Simulation summary

DFT-HSE06 run on InAl3PAs3 (Pmm2), -3% uniaxial strain along [010] finished: calculated direct band gap = 1.860 eV
DFT-PBEsol run on CdBe2S2Se (Imm2) finished: K0 = 77 GPa
BLYP run on Ti2AlN (titanium aluminum nitride) (R-3m) finished: formation enthalpy = -1.1 eV per atom
DFT-PBEsol run on Ba2Tl2O5 (barium thallium oxide) (Ima2), -2.4% biaxial strain in the (001) plane finished: average volume per atom = 18 Å³/atom [experiment: unstrained Ba2Tl2O5 (Pnma): volume 18.17 Å³/atom (diffraction)]
DFT-r2SCAN run on Hf3ZrCN3 (Pmm2) finished: ρ(300 K) = 16 μΩ cm
DFT-r2SCAN run on MgAuZn (Pm) finished: average volume per atom = 17 Å³/atom
WC run on Sr-Zn-Al compound Sr4ZnAl (P4/mmm) (remark: doubtful) finished: DOS near EF (about ±0.2 eV) = 0.788 states/eV per atom
PET-MAD-S 1.6 (machine-learned potential) run on ordered Mo0.5W0.5Rh2Cu (Cmmm) finished: K0 = 235 GPa
DFT-PBEsol run on InB5P6 (R3) (remark: without LO-TO splitting) finished: maximum zone-center phonon frequency (no LO-TO splitting) = 768 1/cm
DFT (LDA) run on NbS2 (niobium sulfide) (R3m), on the lattice of NbSe2 finished: DOS near EF (about ±0.2 eV) = 1.026 states/eV per atom, average electron speed at the Fermi level = 2.087 10⁵ m/s
DFT-r2SCAN run on Ga2Si2O7 (Fd-3m), on the lattice of In2Si2O7 finished: lowest optical phonon frequency at Γ (imaginary shown as negative) = -157.0 1/cm
SG4 run on Ti-Nb compound TiNb3 (P4/mmm) finished: lowest optical phonon frequency at Γ (imaginary shown as negative) = 105.3 1/cm
DFT-PBEsol run on Zn4S2SeTe (R3m) finished: lowest optical phonon frequency at Γ (imaginary shown as negative) = 44.30 1/cm
rev-vdW-DF2 run on Hf3SSe5 (P3m1) finished: orientationally averaged effective hole mass (harmonic average) = 0.278 m₀
r2SCAN+rVV10 run on Ti-Co-Pt compound TiCo2Pt (P4/mmm), -0.75% biaxial strain in the (001) plane (remark: doubtful) finished: average volume per atom = 13 Å³/atom
DFT-HSE06 run on CuIn3Sb2Te2 (P-4m2), -3% uniaxial strain along [100] finished: calculated direct band gap = 0.452 eV
DFT-PBEsol run on Hf2WTiSi4 (Pmm2) (remark: without LO-TO splitting) finished: maximum zone-center phonon frequency (no LO-TO splitting) = 400 1/cm
DFT-HSE06 run on alpha-cristobalite SiO2 (P4_12_12) finished: calculated VBM–CBM gap = 7.4 eV [experiment: SiO2 (phase not stated): band gap 9.0 eV (300 K)]
DFT-r2SCAN run on Ta-Nb-Mo-Rh compound TaNb2Mo2Rh (I4mm), at 12 GPa finished: lattice parameter a = 4.482 angstrom, lattice parameter c = 18.75 angstrom, theoretical density = 11.66 g/cm3, average nearest-neighbor distance = 2.709 angstrom, shortest Nb–neighbor distance in the first coordination shell = 2.689 angstrom, longest Nb–neighbour distance in the first coordination sphere = 3.180 angstrom
mTASK run on SrB2PtO6 (R-3), +3% biaxial strain in the (11-20) plane, other dimensions held finished: calculated VBM–CBM gap = 2.9 eV
Hartree-Fock run on chalcopyrite MgGeAs2, at 1.5 GPa (remark: without LO-TO splitting) finished: maximum zone-center phonon frequency (no LO-TO splitting) = 315 1/cm
DFT-r2SCAN run on TiS (P63/mmc), -3.6% uniaxial strain along [1-100] (remark: without LO-TO splitting) finished: maximum zone-center phonon frequency (no LO-TO splitting) = 350 1/cm
DFT-r2SCAN run on CdPb4SSe4 (I-4m2), on the lattice of CdHg4SSe4 (remark: doubtful: the gap is so narrow that the bands may be crossed or inverted) finished: calculated direct band gap = 0.024 eV
MACE-MPA-0 (machine-learned potential) run on hexagonal-diamond Ge, +1% uniaxial strain along [1-100] finished: elastic strain energy = 0.871 meV per atom, uniaxial stress σ (positive in tension) = 1.183 GPa
DFT (LDA) run on Na2PdClBr3 (Amm2) finished: calculated direct band gap = 0.512 eV
DFT-HSE06 run on MgPb2SnS4 (magnesium lead tin sulfide) (C2/m), at 3 GPa finished: calculated direct band gap = 1.097 eV
MS-B86bl run on RbSrSbCl6 (P312) finished: electron effective mass m* = 1.86 m₀
DFT-PBEsol run on Li3TaS4 (P-43m) finished: εs = 4
DFT-HSE06 run on MgGeTe2 (R-3m) finished: calculated direct band gap = 1.738 eV
optB88-vdW run on Rh-Pt-Sn compound RhPt2Sn (P4/mmm) finished: lowest optical phonon frequency at Γ (imaginary shown as negative) = 94.53 1/cm
PET-OMat-S (machine-learned potential) run on VP4 (vanadium phosphide) (C2/c) (remark: without LO-TO splitting) finished: maximum zone-center phonon frequency (no LO-TO splitting) = 466 1/cm
PET-OMat-S (machine-learned potential) run on Mn4Pd4Ge (manganese palladium germanide) (I4/mmm) (remark: not the ground state) finished: average volume per atom = 15 Å³/atom